* rhombohedral Ti8O13 in R-3, No. 148: r²SCAN+rVV10 volumetric mass density 4.11 g/cm³, E_hull (compound itself excluded from the hull) 51 meV atom⁻¹, energy of cohesion 6.87 eV/atom
* Ba7In2Se6F8 in C2/m: HSE06 calculated minimum direct band gap 2.17 eV
* orthorhombic HfTaC in Pnma, No. 62, (1 0 1) slab: r²SCAN surface energy 2.55 J m-2
* Zr4BN3 in Pm-3m, no spin: r²SCAN volumetric mass density 6.87 g/cm³, energy of cohesion 7.08 eV/atom, DOS at the Fermi level 0.297 per eV per atom
* UCoNi in Imma: r²SCAN shear modulus 59 GPa, Young's modulus 156 GPa
* Zr4VNi4P4 in I4/m: r²SCAN mean atomic volume 14.2 A^3/atom
* monoclinic Sn3SiO5 in P21, No. 4: HSE06 calculated minimum direct band gap 2.60 eV, calculated band-gap energy (incl. SOC) 2.30 eV, volumetric mass density 5.25 g/cm³, E_hull (compound itself excluded from the hull) 105 meV atom⁻¹
* orthorhombic vanadium sesquioxide in Ibca, No. 73, (1 1 1) slab: r²SCAN+U (remark: with the H2O split) H2O adsorption energy at a metal or metalloid cation site -1.20 eV, CO adsorption energy minus H2O adsorption energy on a metal/metalloid cation 0.47 eV
* triclinic In2TeS5 in P1, No. 1: r²SCAN+rVV10 volumetric mass density 3.89 g/cm³, E_hull (compound itself excluded from the hull) 114 meV atom⁻¹, energy of cohesion 3.27 eV/atom
* trigonal Hf3C2N in P-3m1, No. 164: PBEsol volumetric mass density 13.24 g/cm³, E_hull (compound itself excluded from the hull) 9 meV atom⁻¹, DOS at the Fermi level 0.16 per eV per atom
* cubic BaSrZnWO6 in F-43m, No. 216: HSE06 calculated energy band gap 4.52 eV; vs experiment: BaSrZnWO6 (Fm-3m): band gap = 3.5 eV (powder, 295 K, diffuse reflectance)
* stannite Cu2HgSiTe4 in I-42m, No. 121: r²SCAN+rVV10 bulk modulus B 57 GPa
* Zn3Al2Se6 in C2: r²SCAN+rVV10 magnetization M 0.00 μ_B/atom
* trigonal LiScTe2 in P-3m1, No. 164: r²SCAN+rVV10 volumetric mass density 4.99 g/cm³, E_hull (compound itself excluded from the hull) -52 meV atom⁻¹, energy of cohesion 4.11 eV/atom
* orthorhombic silver gallium oxide in Pna21, No. 33: r²SCAN volumetric mass density 6.39 g/cm³, E_hull (compound itself excluded from the hull) 89 meV atom⁻¹, energy of cohesion 4.18 eV/atom
* LiCoAsO4 in Pnma: r²SCAN+rVV10 volumetric mass density 4.57 g/cm³, E_hull (compound itself excluded from the hull) 45 meV atom⁻¹, energy of cohesion 4.64 eV/atom
* tetragonal Ti6ON2 in P42/mnm, No. 136, (0 0 1) slab: r²SCAN surface energy 2.55 J m-2
* monoclinic Co5Ir2 in C2/m, No. 12: r²SCAN volumetric mass density 13.25 g/cm³, E_hull (compound itself excluded from the hull) 36 meV atom⁻¹, energy of cohesion 5.38 eV/atom, DOS at the Fermi level 0.76 per eV per atom
* hexagonal TbPt2In in P63/mmc, No. 194, (11-20) slab: r²SCAN (remark: on (11−20), O next to In and Tb, H to Pt and Tb) r2SCAN final-state (FS) energy of H2O split into neighbouring adsorbates -2.05 eV
* triclinic Pm16CrSe7O48 in P-1, No. 2: HSE06 (remark: 4f levels left out) calculated band-gap energy (incl. SOC) 2.16 eV
* trigonal NiGa2Se4 in P-3m1, No. 164: r²SCAN+rVV10 bulk modulus B 40 GPa
* cubic HfAl in Fm-3m, No. 225: r²SCAN formation energy 0.23 eV/atom; vs experiment: HfAl (Cmcm): formation enthalpy = -79.79 kJ/mol, or -0.4135 eV/atom (direct synthesis calorimetry)
* orthorhombic SbAsTe3 in Pnma, No. 62: HSE06 calculated energy band gap 0.69 eV
* rhombohedral CaGe(BO3)2 in R-3, No. 148, neutral O vacancy defect (VO): r²SCAN net moment change per monovacancy (ΔM_vac) 0.00 Bohr magnetons
* rhombohedral Ti3Ru4Si in R-3m, No. 166, (01-15) slab: r²SCAN surface energy 2.95 J m-2
* Fe19Si12O48 in P-1, (1-10) surface: r²SCAN+U H adsorption energy at an anion site -1.28 eV
* tetragonal VMnFe4Si2 in P4/mmm, No. 123: r²SCAN formation energy -0.27 eV/atom
* monoclinic PdIrO4 in P2/m, No. 10: r²SCAN maximum local magnetic moment 0.42 Bohr magnetons, saturation magnetization 0.00 T, magnitude of the spin polarisation of the Fermi-level density of states 0.00 %, energy of the lowest non-ferromagnetic order relative to the ferromagnetic state -31 meV per magnetic atom
* monoclinic BiWSbO6 in C2, No. 5: HSE06 calculated energy band gap 3.08 eV
* hexagonal BaLa3Se4 in P63/mmc, No. 194: r²SCAN+rVV10 volumetric mass density 6.08 g/cm³, E_hull (compound itself excluded from the hull) 25 meV atom⁻¹, energy of cohesion 5.49 eV/atom, DOS at the Fermi level 0.54 per eV per atom
* Ca4Ti3SnSi4O20 in P-1: a hybrid's calculation of manganese's light (HSE06 ΔSCF on r²SCAN+U's structure, scaled to measurement) Mn²⁺ emission energy 1.964 eV
* Ca2Ir2Si in C2/c, (11-1) surface: r²SCAN ΔE_ads of undissociated H2 at the r²SCAN level -0.07 eV